Simulation summary

zincblende GaP [F4̄3m, no. 216] / PBE / atomic volume: 21 A^3/atom [observed: volume = 20.24 Å³/atom (diffraction)]
monoclinic GaAl₂P₃ (gallium aluminum phosphide) [Cc, no. 9], +1.2% equibiaxial strain in (010) / PBE / atomic volume: 21 A^3/atom